DFT results

GGA-PBEsol run on AlZr2Hf (P4/mmm) (remark: without LO-TO splitting) finished: highest zone-center phonon frequency = 253 cm-1
HSE run on γ-CsPbI3 (Pnma) finished: volume = 47.5 Å³/atom; vs experimental value: volume = 44.39 Å³/atom (293 K, diffraction)
DD-PBE0 run on K2MoOBr5 (I4mm) finished: largest spin moment on one atom = 0.491 μB
N12 run on SrMg2H6 (P4/mmm) finished: lowest optical phonon at the zone centre (negative if imaginary) = 167.7 cm⁻¹, mean electronic relative permittivity = 3.656, long-wavelength refractive index (mean over directions) = 1.912, birefringence (extraordinary less ordinary index) = -0.129
GW (G0W0@r²SCAN) run on Al4GaInN6 (P3m1) finished: calculated smallest direct gap = 2.749 eV
HSE run on TaLuN2O (Pmc21) (remark: doubtful: it includes the strain energy of another functional's geometry) finished: formation energy = -1.98 eV/atom
HSE run on Ta2Sn (I4/mmm) finished: formation energy = -0.10 eV/atom
GGA-PBEsol run on LiNaH4O2BrI (Pm), at p = 8 GPa finished: static dielectric constant = 6.2
rigid-ion Morse (force field) run on ordered MgSn0.5Ge0.5O3 (R3) finished: elastic Debye temperature = 586.5 K
PBEsol+D3(BJ) run on ordered AlP0.5As0.5 (P-4m2), at p = 4 GPa finished: volume = 20.2 Å³/atom
LDA run on RhRuHf2 (P4/mmm) finished: density of states within about 0.2 eV of the Fermi level = 0.665 states/eV per atom, mean Fermi velocity = 4.283 10⁵ m/s
MS-PBEl run on BiVBaO6 (P312) finished: formation energy = -1.87 eV/atom
GGA-PBEsol run on NbScSr2O6 (R-3), in the unit cell of Sr2ScBiO6 (remark: without LO-TO splitting) finished: highest zone-center phonon frequency = 751 cm-1
GGA-PBEsol run on TaAl2C3 (P-3m1), +2% equibiaxial strain in (10-10), other strain components zero finished: lowest optical phonon at the zone centre (negative if imaginary) = 35.09 cm⁻¹
r²SCAN+D3(BJ) run on MoSi2-type PdTi2, biaxially strained by -4.5% in the (100) plane finished: density of states within about 0.2 eV of the Fermi level = 0.747 states/eV per atom, mean Fermi velocity = 3.674 10⁵ m/s, energy relative to the unstrained cell = 49.29 meV/atom, mean in-plane stress, positive in tension = -10.09 GPa
PET-MAD-S 1.6+D3(BJ) (machine-learned potential) run on ordered Cu2ZnSnSe3.5S0.5 (P1) finished: volume = 22.3 Å³/atom